DFT results

ZrTiNi2Si2 [R3m], on the lattice of ZrTiPt2Si2
functional: r2SCAN
single-crystal elastic constant C33: 149.0 GPa
single-crystal elastic constant C44: 59.10 GPa
Poisson's ratio (Voigt–Reuss–Hill average): 0.170
longitudinal wave speed cL in a polycrystal: 5.646 km s⁻¹
aggregate shear-wave velocity VS: 3.561 km s⁻¹
elastic-constant Debye temperature TD: 445.7 K

tetragonal Pd4Au4Ge [I4/mmm, #139]
functional: PBEsol
single-crystal elastic constant C33: 196.2 GPa
single-crystal elastic constant C44: 46.97 GPa
Poisson's ratio (Voigt–Reuss–Hill average): 0.400
longitudinal wave speed cL in a polycrystal: 3.859 km s⁻¹
aggregate shear-wave velocity VS: 1.577 km s⁻¹
elastic-constant Debye temperature TD: 211.9 K

rhombohedral V3W4 [R-3m, #166]
functional: PBEsol
single-crystal elastic constant C33: 381.3 GPa
single-crystal elastic constant C44: 107.5 GPa
Poisson's ratio (Voigt–Reuss–Hill average): 0.342
longitudinal wave speed cL in a polycrystal: 5.227 km s⁻¹
aggregate shear-wave velocity VS: 2.559 km s⁻¹
elastic-constant Debye temperature TD: 350.8 K

AgGaTe2 [I-42d]
functional: LDA
single-crystal elastic constant C33: 69.70 GPa
single-crystal elastic constant C44: 25.94 GPa
Poisson's ratio (Voigt–Reuss–Hill average): 0.353
longitudinal wave speed cL in a polycrystal: 3.672 km s⁻¹
aggregate shear-wave velocity VS: 1.751 km s⁻¹
elastic-constant Debye temperature TD: 190.4 K
lab value: longitudinal speed of sound 2.99 km/s, Debye temperature 212 K (chalcopyrite)

tetragonal Ag3Pt4W [I4/mmm, #139]
functional: HSE06
single-crystal elastic constant C33: 232.1 GPa
single-crystal elastic constant C44: 83.22 GPa
Poisson's ratio (Voigt–Reuss–Hill average): 0.328
longitudinal wave speed cL in a polycrystal: 4.029 km s⁻¹
aggregate shear-wave velocity VS: 2.039 km s⁻¹
elastic-constant Debye temperature TD: 270.3 K

tetragonal Al5Co4Ru [P4/mmm, #123]
functional: PBEsol
single-crystal elastic constant C33: 342.4 GPa
single-crystal elastic constant C44: 143.7 GPa
Poisson's ratio (Voigt–Reuss–Hill average): 0.239
longitudinal wave speed cL in a polycrystal: 7.364 km s⁻¹
aggregate shear-wave velocity VS: 4.314 km s⁻¹
elastic-constant Debye temperature TD: 627.7 K

BaCaBi [P4/nmm]
functional: PBEsol
single-crystal elastic constant C33: 49.60 GPa
single-crystal elastic constant C44: 3.70 GPa
Poisson's ratio (Voigt–Reuss–Hill average): 0.343
longitudinal wave speed cL in a polycrystal: 2.628 km s⁻¹
aggregate shear-wave velocity VS: 1.285 km s⁻¹
elastic-constant Debye temperature TD: 128.2 K

tetragonal ordered PuIn0.5Ga0.5 [P4/mmm, #123]
functional: PBEsol
single-crystal elastic constant C33: 135.7 GPa
single-crystal elastic constant C44: 71.96 GPa
highest spin moment of any atom: 5.061 μB
Poisson's ratio (Voigt–Reuss–Hill average): 0.261
longitudinal wave speed cL in a polycrystal: 3.051 km s⁻¹
aggregate shear-wave velocity VS: 1.736 km s⁻¹

hexagonal Ni7Ta [P-6m2, #187]
functional: HSE06
single-crystal elastic constant C33: 400.1 GPa
single-crystal elastic constant C44: 66.10 GPa
Poisson's ratio (Voigt–Reuss–Hill average): 0.332
longitudinal wave speed cL in a polycrystal: 5.544 km s⁻¹
aggregate shear-wave velocity VS: 2.783 km s⁻¹
elastic-constant Debye temperature TD: 415.0 K

tetragonal niobium monosulfide [P4/nmm, #129]
functional: r2SCAN
single-crystal elastic constant C33: 113.2 GPa
single-crystal elastic constant C44: 38.57 GPa
Poisson's ratio (Voigt–Reuss–Hill average): 0.279
longitudinal wave speed cL in a polycrystal: 5.500 km s⁻¹
aggregate shear-wave velocity VS: 3.045 km s⁻¹
elastic-constant Debye temperature TD: 401.4 K

KNbSe2 [P63/mmc]
functional: SG4
single-crystal elastic constant C33: 132.2 GPa
single-crystal elastic constant C44: 39.21 GPa
Poisson's ratio (Voigt–Reuss–Hill average): 0.235
longitudinal wave speed cL in a polycrystal: 4.677 km s⁻¹
aggregate shear-wave velocity VS: 2.753 km s⁻¹
elastic-constant Debye temperature TD: 323.6 K

trigonal SnAl2MgO6 [P-3m1, #164]
functional: r2SCAN+D3(BJ)
single-crystal elastic constant C33: 64.10 GPa
single-crystal elastic constant C44: 48.99 GPa
Poisson's ratio (Voigt–Reuss–Hill average): 0.221